Simulation summary

Crystal; Space group; Case; Theory; Remark; Result; experimental value
Ir₇V₄Ge₆; No. 229; -; DFT (PBE); -; lattice constant a 8.047 Å; -
Al₂PBi; No. 156; +1.6% equibiaxial strain in (112̄0); DFT (PBEsol); -; volume 26 Å³ per atom; -
Cr₃B₄; No. 71; -; optB86b-vdW; -; calculated band gap 0.0 eV; band gap 0 eV (metallic, no gap)
gray tin (Sn); -; -; PBE+SOC; -; density of states within about 0.2 eV of the Fermi level 0.086 states/eV per atom; -
ordered CdS₀.₅Se₀.₅; No. 156; pressure: 1 GPa; GW (G₀W₀@PBEsol); -; calculated band gap 1.4 eV; -
WC-type NbN; -; +2% equibiaxial strain in (0001); optB88-vdW; without LO-TO splitting; top optical phonon 503 cm⁻¹; -
In₆ZnGeN₈; No. 156; shear strain of +3.38% between the [11̄00] and [0001] directions; DFT (PBEsol); -; calculated band gap 0.0 eV; -
Hf₆CN₅; No. 164; +1% axial strain in the [11̄00] direction; DFT (PBEsol); -; calculated band gap 0.0 eV; -
TaNbN; Cm; +4.5% biaxial strain in the (001) plane; DFT (PBEsol); -; volume 14 Å³ per atom; -
Ga₂InSc₂N₅; No. 71; -; r2SCAN meta-GGA; doubtful; hole mass (harmonic mean over directions) 0.483 m_e; -
Zr₂AgLaO₆; No. 123; pressure: 8 GPa; DFT (PBE); -; "lattice constant a 4.022 Å; lattice constant c 8.324 Å; density 6.477 g/cm³; mean distance to the nearest neighbour 2.193 Å; mean distance from the Zr site to its 6 nearest neighbours 2.054 Å"; -
TiWS₂Se₂; No. 156; -; rev-vdW-DF2; -; "lattice constant a 3.345 Å; lattice constant c 12.15 Å; density 6.401 g/cm³; mean distance to the nearest neighbour 2.462 Å"; -
SnCuAg₂; No. 6; -; MACE-MPA-0 (machine-learned potential); without LO-TO splitting; top optical phonon 152 cm⁻¹; -
ordered MoSe₀.₇₅Te₁.₂₅; No. 6; -3% equibiaxial strain in (001); PBE+D2; doubtful; mean electron mass 0.44 electron masses; -
4H-SiC; -; P63mc starting geometry (form 1); DFT (PBEsol); -; energy of formation -0.3 eV per atom; formation enthalpy -66.6 kJ/mol, or -0.345 eV/atom (4H)
HfGeO₄; No. 109; -; DFT (PBE); -; hole mass (harmonic mean over directions) 1.793 m_e; -
BiSbI₆; -; nanosheet; DFT (PBE); -; electron affinity 4.0 eV; -
C54 TiSi₂; No. 70; pressure: 6 GPa; DFT (PBEsol); -; "lattice constant a 4.702 Å; lattice constant b 8.064 Å; lattice constant c 8.417 Å; density 4.330 g/cm³; mean distance to the nearest neighbour 2.497 Å; shortest distance from Si to its first shell of neighbours 2.491 Å"; "TiSi2 (C54, Fddd) at ambient pressure: density 4.04 g/cm³; TiSi2 (Fddd): a = 4.8, b = 8.27, c = 8.55 Å (quoted from Rosenkranz and Frommeyer, on the paper's own axes)"
ordered Sn₀.₁Ge₀.₉; No. 44; uniaxial ε_[100] = +2.25%, ε_⊥ = 0; DFT (PBEsol); -; calculated band gap 0.0 eV; Sn0.1Ge0.9 (alloy, Fd-3m): smallest direct gap 0.53 eV (film, 59 nm, 82 K, photovoltage spectroscopy)
ordered AlAs₀.₅Sb₀.₅; No. 160; -; DFT (PBE); -; energy of formation -0.3 eV per atom; -
CdPO₃; No. 146; +2.4% axial strain in the [0001] direction; SevenNet-l3i5 (machine-learned potential); -; "energy relative to the unstrained cell 0.764 meV/atom; uniaxial stress, positive in tension 0.564 GPa"; -
B20 CoSi; No. 198; -; DFT (PBEsol); -; lowest optical phonon at the zone centre (negative if imaginary) 203.3 cm⁻¹; -
Heusler TiFe2Sn; Fm-3m; -0.8% biaxial strain in the (001) plane; DFT (PBEsol); -; "density of states within about 0.2 eV of the Fermi level 0.254 states/eV per atom; mean Fermi velocity 1.558 10⁵ m/s; energy relative to the unstrained cell 2.496 meV/atom; mean in-plane stress, positive in tension -3.220 GPa"; -
MgZn3Se4; Pm-3m; -; DFT (PBEsol); -; calculated band gap 0.0 eV; -
Sn₂MgSr₂BaO₈; No. 164; -; SevenNet-0+D3(BJ) (machine-learned potential); -; lowest optical phonon at the zone centre (negative if imaginary) -140.4 cm⁻¹; -
SnCuAgSe₃; No. 8; -1.5% axial strain in the [100] direction; DFT (PBEsol); -; "energy relative to the unstrained cell 1.173 meV/atom; uniaxial stress, positive in tension -0.940 GPa"; -
TiSn3S4Se4; Cm; +3% uniaxial strain along [100], other dimensions held; HSE06 hybrid DFT; -; calculated smallest direct gap 0.832 eV; -
Hf₃Si₃N₈; No. 5; -; r2SCAN meta-GGA; -; mean distance from the Hf site to its 4 nearest neighbours 2.073 Å; -
Mg3ScGaO6; R3m; +2.25% shear strain between [1-100] and [0001]; PET-OMat-S (machine-learned potential); -; "energy relative to the unstrained cell 1.148 meV/atom; shear stress 1.353 GPa"; -
MoW₆; No. 69; -1% equibiaxial strain in (010); EAM (force field); -; "energy relative to the unstrained cell 5.666 meV/atom; mean in-plane stress, positive in tension -5.830 GPa"; -
cubic AlF₃; -; -1.5% axial strain in the [001] direction; PET-OMat-S (machine-learned potential); -; volume 12 Å³ per atom; unstrained AlF3 (R-3c): volume 10.90 Å³/atom (diffraction)
TiHf₄C₂N₃; No. 160; -; DFT (PBEsol); without LO-TO splitting; top optical phonon 680 cm⁻¹; -